BaSn3 (space group P63/mmc)
functional: r2SCAN meta-GGA
magnetization M: 0.00 μB per atom

Al3CrO6 (space group R3), start: r²SCAN
functional: DFT (r²SCAN)
energy gap Eg of the r²SCAN calculation used as input to G₀W₀: 3.64 eV

Mg6P3N (space group Ia-3)
functional: r2SCAN meta-GGA
magnetization M: 0.00 μB per atom

Ti2TaRe (space group Fm-3m)
functional: DFT (PBEsol)
K0: 198 GPa

SrPd3O4 (space group Pm-3n)
functional: HSE06 hybrid DFT
volume: 12.3 A^3/atom
experiment: volume 12.36 Å³/atom (diffraction)

HfTaB4 (space group P6/mmm), (10-12) surface
functional: r2SCAN meta-GGA
E_surf: 2.28 J/m^2

Mg2ZnN2 (space group I4/mmm)
functional: r2SCAN meta-GGA
mass per unit volume: 2.97 g/cc
E_hull (compound itself excluded from the hull): -17 meV atom⁻¹
E_coh: 3.57 eV per atom

CsGdO2 (space group P63/mmc), temperature: 300
functional: Boltzmann equation in PET-OMat, on a structure that the potential relaxed and DFT didn't
average lattice thermal conductivity at 300 K from the Boltzmann transport equation with a machine-learned potential: 3.96 W m-1 K-1
lattice thermal conductivity along the most conductive direction at 300 K from the Boltzmann transport equation with a machine-learned potential: 4.63 W m-1 K-1
LTC in the most thermally resistive direction at 300 K from the phonon Boltzmann equation with MLIP force constants: 2.62 W m-1 K-1
lattice thermal conductivity anisotropy ratio κ_max/κ_min at 300 K (BTE, machine-learned potential): 1.77
Tr(κL)/3 of the isotope-pure crystal at 300 K from the phonon Boltzmann equation with an ML interatomic potential: 3.97 W m-1 K-1
MLIP-predicted mean relative line width of the phonon modes at 300 K from the Peierls-Boltzmann equation: 3.98 %

LaFe3IrSb12 (space group R-3), temperature: 300
functional: Boltzmann equation in PET-MAD, on a structure that the potential relaxed and DFT didn't
average lattice thermal conductivity at 300 K from the Boltzmann transport equation with a machine-learned potential: 1.59 W m-1 K-1
lattice thermal conductivity along the most conductive direction at 300 K from the Boltzmann transport equation with a machine-learned potential: 1.76 W m-1 K-1
LTC in the most thermally resistive direction at 300 K from the phonon Boltzmann equation with MLIP force constants: 1.51 W m-1 K-1
lattice thermal conductivity anisotropy ratio κ_max/κ_min at 300 K (BTE, machine-learned potential): 1.17
Tr(κL)/3 of the isotope-pure crystal at 300 K from the phonon Boltzmann equation with an ML interatomic potential: 1.60 W m-1 K-1
MLIP-predicted mean relative line width of the phonon modes at 300 K from the Peierls-Boltzmann equation: 1.44 %

orpiment (As2S3)
functional: DD-r²SCANH with spin-orbit coupling
Eg^dir − Eg (DD-r2SCANH): 0.26 eV

TlCu3Sc2S5 (space group Cmcm)
functional: r2SCAN meta-GGA
magnetization M: 0.00 μB per atom

Al2Si4O10(O2) (space group P-1)
functional: r²SCAN+rVV10
r2SCAN phonon thermal conductivity in the a direction at 300 K from Boltzmann transport theory: 26.86 W m-1 K-1
r2SCAN lattice thermal conductivity κL in the b direction at 300 K from the phonon Boltzmann equation: 27.53 W m-1 K-1
r2SCAN BTE lattice thermal conductivity along c at 300 K: 3.12 W m-1 K-1
κ-weighted median phonon MFP (r2SCAN, BTE, 300 K): 38.6 nm
isotropic average of the lattice thermal conductivity tensor at 300 K without isotopic disorder (phonon Boltzmann equation, r2SCAN meta-GGA): 19.81 W m-1 K-1
relative weight of four-phonon processes in the scattering of heat-conducting phonons at 300 K (r2SCAN Boltzmann transport): 8.0 %

TaNS (space group P213)
functional: HSE06 hybrid DFT
calculated minimum direct band gap: 3.09 eV
calculated band gap including spin-orbit coupling: 2.37 eV
mass per unit volume: 8.89 g/cc
E_hull (compound itself excluded from the hull): 98 meV atom⁻¹

MnCu7 (space group C2/m)
functional: r2SCAN meta-GGA
K0: 150 GPa

Bi2CdSnS5 (space group P3m1)
functional: Meep, on r²SCAN with the gap of HSE06
extinction ratio of the wire-grid polariser at a wavelength of 365 nm: 53.8 dB
WGP transmission T (λ = 365 nm): 55 %

ZnCN2 (space group R-3m)
functional: DD-r²SCANH with spin-orbit coupling
Eg^dir − Eg (DD-r2SCANH): 1.32 eV

Rb2KBi3O9 (space group P4/mmm)
functional: r2SCAN meta-GGA
volume: 15.1 A^3/atom

Cs8AuTl6In5 (space group R-3c), temperature: 300
functional: Boltzmann equation in r²SCAN+rVV10
average lattice thermal conductivity at 300 K (r2SCAN+rVV10): 0.21 W m-1 K-1
lowest directional κL at 300 K (r2SCAN, phonon BTE): 0.20 W m-1 K-1
ratio of maximum to minimum directional lattice thermal conductivity at 300 K from the Boltzmann transport equation with the r2SCAN functional: 1.06
average phonon linewidth-to-frequency ratio at 300 K from the Boltzmann transport equation with r2SCAN: 5.86 %
wave-like tunneling fraction of the lattice thermal conductivity at 300 K from the Boltzmann transport equation with r2SCAN: 34.44 %

Mn3Co3Sb4Te2 (space group P-3m1)
functional: r2SCAN meta-GGA
mass per unit volume: 7.37 g/cc
E_hull (compound itself excluded from the hull): 76 meV atom⁻¹
E_coh: 3.44 eV per atom
density of states at the Fermi energy: 0.25 per eV per atom

Ta6O (space group Fddd), (1 1 1) surface
functional: r2SCAN meta-GGA
E_surf: 2.68 J/m^2

Mg5Mo4Re2O24 (space group P-1)
functional: r2SCAN meta-GGA
G-modulus: 11 GPa
modulus of elasticity in tension: 26 GPa

NaInTe2 (space group I-42d)
functional: r2SCAN meta-GGA
G-modulus: 6 GPa
modulus of elasticity in tension: 17 GPa

BaCeAs2 (space group R-3m), temperature: 600, bands: hse06, carriers: holes, doping: 19
functional: strained cells' levels (r²SCAN, without spin-orbit coupling)
hole deformation potential: 1.7 eV

Zr4O7(O2) (space group P1)
functional: r2SCAN meta-GGA
K0: 200 GPa

GaSn2Ge2 (space group I41/amd)
functional: r²SCAN+rVV10
K0: 55 GPa

TaSe2 (space group R-3m)
functional: r2SCAN meta-GGA
Ep,mid/Ep,max of the three principal plasma energies: 1
solar absorption efficiency of a flat surface: 55 %
visible light transmission (VLT) at 10 nm film thickness: 73 %
LSPR quality factor −ε′/ε″ (λ = 633 nm): 0.12
spectral reflectance at 633 nm: 47 %
difference in reflectivity between polarization directions at a wavelength of 633 nm: 36 points

ThCr2Si2-type BaCu2S2, element: Ba
functional: r²SCAN, harmonic
softest optical mode frequency at the Γ point (r2SCAN, negative for an unstable mode): 73 1/cm
highest Γ-point phonon frequency without LO-TO splitting (r2SCAN): 296 1/cm
lowest phonon frequency at cell-doubling wave vectors from r2SCAN (negative values denote imaginary modes): 50 1/cm
frequency of the most unstable phonon mode from r2SCAN (negative, or 0 if all modes are stable): 0 1/cm
maximum phonon frequency (r2SCAN): 296 1/cm
average phonon frequency ⟨ω⟩ calculated with r2SCAN: 143 1/cm

HgSn2As2 (space group R-3m)
functional: r²SCAN+rVV10
E_form: 0.02 eV per atom

CaGe3Se4 (space group Cm)
functional: B3LYP
magnetization M: 0.00 μB per atom

Be4Te3Se (space group P-43m)
functional: r2SCAN meta-GGA
G-modulus: 45 GPa
modulus of elasticity in tension: 110 GPa

TiPdPb (space group F-43m), (1 0 0) surface
functional: r2SCAN meta-GGA
E_surf: 1.41 J/m^2

TlIn3P4 (space group P-43m)
functional: r²SCAN+rVV10
magnetization M: 0.00 μB per atom